Simulation summary

Compound & Space group & Case & observed & Theory & Remark & Result \\
\hline
PuAl$_{3}$ & Pm$\bar{3}$m & +1.5% (001) biaxial strain & - & mBEEF & - & theoretical bandgap energy 0.0 eV \\
Cu$_{4}$ZnHgGe$_{2}$S$_{2}$Se$_{6}$ & Cm & -1.5% (001) biaxial strain & - & r2SCAN & - & longest Zn bond length in the first coordination shell 2.516 Å; lattice strain perpendicular to the (001) planes 1.318 % \\
ZrGe$_{2}$ & P6$_{2}$22 & - & ZrGe2 (Cmcm): volume 17.78 Å³/atom (diffraction) & r2SCAN & - & atomic volume 18 Å³/atom \\
Ga$_{2}$SiSe & I$\bar{4}$2d & - & - & LDA & - & electron effective mass 0.06 m_e \\
ordered Hf$_{0.5}$Zr$_{0.5}$Co$_{2}$ & P$\bar{3}$m1 & - & - & HSE06 & doubtful: the cell isn't fully relaxed & N(E) within ~0.4 eV of E$_{F}$ 0.552 states/eV per atom; spin polarization P close to the Fermi level -6.61 %; maximum local spin moment 2.074 μB \\
Hf4SnS7Se3 & P3m1 & - & - & r2SCAN+D3(BJ) & - & cell length a 3.668 Å; unit cell dimension c 29.94 Å; density 6.160 g cm⁻³; ⟨d$_{NN}$⟩ 2.569 Å \\
MgAs$_{4}$O$_{8}$ & P$\bar{1}$ & - & - & HSE06+D3(BJ) & - & theoretical bandgap energy 2.4 eV \\
InAl$_{3}$P$_{2}$As$_{2}$ & Cmm2 & - & - & DD-RSH-CAM & - & theoretical direct band gap 2.004 eV \\
Li$_{2}$PtAl & F$\bar{4}$3m & - & - & r2SCAN & - & N(E) within ~0.2 eV of E$_{F}$ 0.327 states/eV per atom; Fermi-surface average of v$_{F}$ 9.068 10⁵ m/s; modulus of rigidity (Hill average) 40.82 GPa; Young's modulus (Voigt–Reuss–Hill average) 106.3 GPa; elastic stiffness constant C$_{11}$ 117.3 GPa; elastic stiffness constant C$_{12}$ 75.84 GPa \\
YAgAl & Pnma & - & - & LDA & - & N(E) within ~0.4 eV of E$_{F}$ 0.659 states/eV per atom \\
Co$_{2}$Ag$_{3}$Ru$_{3}$ & Amm2 & - & - & MACE-MPA-0 (machine-learned potential) & doubtful: it relaxed to a cell whose proportions differ from the given one's by over 8% & lowest Γ-point phonon frequency excluding acoustic modes (imaginary reported as negative) 56.02 cm-1 \\
Pb3Te2Br2 & C2/m & +1.5% biaxial strain in the (001) plane & - & PET-MAD-S 1.6 (machine-learned potential) & - & E(ε) − E(0) 2.320 meV per atom; mean in-plane stress (negative in compression) 0.631 GPa \\
MgZrIrCo & P4/nmm & - & - & MACE-MPA-0 (machine-learned potential) & - & atomic volume 16 Å³/atom \\
ordered PtS$_{1.5}$Te$_{0.5}$ & P$\bar{1}$ & - & - & r2SCAN+D3(BJ) & - & E$_{f}$ -0.5 eV per atom \\
Bi$_{6}$O$_{8}$S & R$\bar{3}$ & - & - & HLE16 & - & theoretical direct band gap 3.022 eV \\
Pb$_{2}$MgNSb & P4/mmm & - & - & PET-OMat-S (machine-learned potential) & - & E$_{f}$ 0.0 eV per atom \\
Ir$_{2}$PdZn$_{5}$ & I4/mmm & - & - & r2SCAN & - & theoretical bandgap energy 0.0 eV \\
TiSHBr & R3m & keeping the TiSHCl lattice & - & LDA & - & electron effective mass 1.02 m_e \\
AgFe$_{2}$SbTe$_{4}$ & C2 & - & - & PBEsol & - & atomic volume 29 Å³/atom \\
ScCrW$_{4}$ & Cm & - & - & HSE12 & - & theoretical bandgap energy 0.0 eV \\
POCl$_{3}$ & Pmn2$_{1}$ & under an applied pressure of 3 GPa & - & HSE06+D3 & - & longest P bond length in the first coordination shell 1.452 Å; change in cell volume -23.02 % \\
Mo$_{2}$RhCo$_{5}$ & Amm2 & - & - & r2SCAN & - & atomic volume 12 Å³/atom \\
C6H8B2Te4 & P-1 & at 1 GPa & - & rVV10 & - & electron effective mass 0.89 m_e \\
scheelite-type LuVO4 & I41/a & +2% uniaxial strain along [110] & unstrained LuVO4 (I41/amd): band gap 3.79 eV (normal-incidence reflectance maximum) & HSE06 & - & theoretical direct band gap 4.042 eV; median optical excitation energy 8.317 eV \\
Zn$_{3}$SnSi$_{2}$O$_{8}$ & C2/m & - & - & LDA & doubtful: it includes the strain energy of another functional's geometry & E$_{f}$ -2.1 eV per atom \\
hexagonal HfB$_{2}$ & - & - & volume 9.90 Å³/atom (diffraction) & LDA & - & atomic volume 10 Å³/atom \\
RuCu$_{3}$Al$_{3}$ & R3m & - & - & PBEsol & - & atomic volume 13 Å³/atom \\
Ag$_{15}$P$_{4}$S$_{16}$Cl$_{3}$ & I$\bar{4}$3d & - & - & r2SCAN+D3(BJ) & - & theoretical direct band gap 1.878 eV \\
Si3W2C2N3 & R3m & at 16 GPa & - & r2SCAN+rVV10 & - & N(E) within ~0.2 eV of E$_{F}$ 0.184 states/eV per atom \\
Ta$_{6}$O & C2/m & - & - & HSE06 & - & E$_{f}$ -0.6 eV per atom \\
C$_{5}$H$_{13}$Cl$_{3}$N$_{2}$Cd & P2$_{1}$ & keeping the C$_{5}$H$_{13}$Cl$_{3}$N$_{2}$Zn lattice & - & r2SCAN+D3(BJ) & - & directional harmonic mean hole mass ⟨1/m$_{h}$*⟩⁻¹ 2.824 m_e \\
CoAg$_{6}$Al & P4/mmm & +1.5% (001) biaxial strain & - & r2SCAN & - & net magnetic moment μ 0.0 μB per atom \\